{"formula": "Ge3F8", "sg": "C2/m", "xc": "r²SCAN", "electronic permittivity by r2SCAN": 2.55}
{"formula": "SrGeF4", "sg": "P4/nmm", "xc": "r²SCAN", "electronic permittivity by r2SCAN": 2.82}
{"formula": "antimony selenide iodide", "sg": "Pnma", "xc": "r²SCAN", "electronic permittivity by r2SCAN": 9.79}
{"formula": "Li₄Pb₂Si₃O₁₂", "sg": "R3̄c", "xc": "r²SCAN", "electronic permittivity by r2SCAN": 3.40}
{"formula": "Tl₂GeI₄", "sg": "P2₁2₁2", "xc": "r²SCAN", "electronic permittivity by r2SCAN": 6.08}
{"formula": "potassium iodate", "sg": "R3c", "xc": "r²SCAN", "electronic permittivity by r2SCAN": 3.29}
{"formula": "AgAuO₂", "sg": "P2₁/c", "xc": "r²SCAN", "electronic permittivity by r2SCAN": 7.60}
{"formula": "ordered Sn₀.₅Ge₀.₅Te", "sg": "Cm", "xc": "r²SCAN", "electronic permittivity by r2SCAN": 39.39}
{"formula": "Sr₂GaNbO₆", "sg": "C2/m", "xc": "r²SCAN", "electronic permittivity by r2SCAN": 4.39}
{"formula": "ZnInGaSe4", "sg": "I-4", "xc": "r²SCAN", "electronic permittivity by r2SCAN": 6.82}
{"formula": "potassium hexachloroniobate(V)", "sg": "F4̄3m", "xc": "r²SCAN", "electronic permittivity by r2SCAN": 3.23}
{"formula": "RbW₂SbO₈", "sg": "Cc", "xc": "r²SCAN", "electronic permittivity by r2SCAN": 4.74}
{"formula": "Cd2AuAlTe4", "sg": "I-42m", "xc": "r²SCAN", "electronic permittivity by r2SCAN": 8.84}
{"formula": "AgZn₂InSe₄", "sg": "I4̄2m", "xc": "r²SCAN", "electronic permittivity by r2SCAN": 7.30}
{"formula": "KMgH3", "sg": "Pm-3m", "xc": "r²SCAN", "electronic permittivity by r2SCAN": 3.30}
{"formula": "YAl3C3", "sg": "P63/mmc", "xc": "r²SCAN", "electronic permittivity by r2SCAN": 10.14}
{"formula": "barium cerium oxide", "sg": "Imma", "xc": "r²SCAN", "electronic permittivity by r2SCAN": 4.92}
{"formula": "RbCaSb", "sg": "P4/nmm", "xc": "r²SCAN", "electronic permittivity by r2SCAN": 5.41}
{"formula": "KNa(IO₃)₂", "sg": "Pc", "xc": "r²SCAN", "electronic permittivity by r2SCAN": 3.21}
{"formula": "GeHPO₃·H₂O", "sg": "P1", "xc": "r²SCAN", "electronic permittivity by r2SCAN": 2.82}
{"formula": "Ca₃PbO₄", "sg": "Pm3̄m", "xc": "r²SCAN", "electronic permittivity by r2SCAN": 5.75}
{"formula": "ordered In₀.₅Ga₀.₅S", "sg": "P1̄", "xc": "r²SCAN", "electronic permittivity by r2SCAN": 7.52}
{"formula": "CaZnTi₂O₆", "sg": "R3", "xc": "r²SCAN", "electronic permittivity by r2SCAN": 5.32}
{"formula": "CaMoTeO6", "sg": "P-421m", "xc": "r²SCAN", "electronic permittivity by r2SCAN": 4.18}
{"formula": "2H-YCuO₂", "xc": "r²SCAN", "electronic permittivity by r2SCAN": 4.64}
{"formula": "caesium lithium molybdate", "sg": "Cm", "xc": "r²SCAN", "electronic permittivity by r2SCAN": 2.59, "expt.": "CsLiMoO4 (cubic, point group -43m, F-43m): electronic permittivity 2.468 (single crystal, prism coupling with Sellmeier fit)"}
{"formula": "PtN2", "sg": "Pa-3", "xc": "r²SCAN", "electronic permittivity by r2SCAN": 17.88}
{"formula": "Li₂HF", "sg": "P3m1", "xc": "r²SCAN", "electronic permittivity by r2SCAN": 2.34}
{"formula": "AgHgNO3", "sg": "Imm2", "xc": "r²SCAN", "electronic permittivity by r2SCAN": 4.44}
{"formula": "NaCaIrH₆", "sg": "F4̄3m", "xc": "r²SCAN", "electronic permittivity by r2SCAN": 3.66}
{"formula": "ordered Mg₀.₇₅Zn₀.₂₅O", "sg": "I4/mmm", "xc": "r²SCAN", "electronic permittivity by r2SCAN": 3.41}
{"formula": "Li₆GeBr₈", "sg": "Fm3̄m", "xc": "r²SCAN", "electronic permittivity by r2SCAN": 3.74}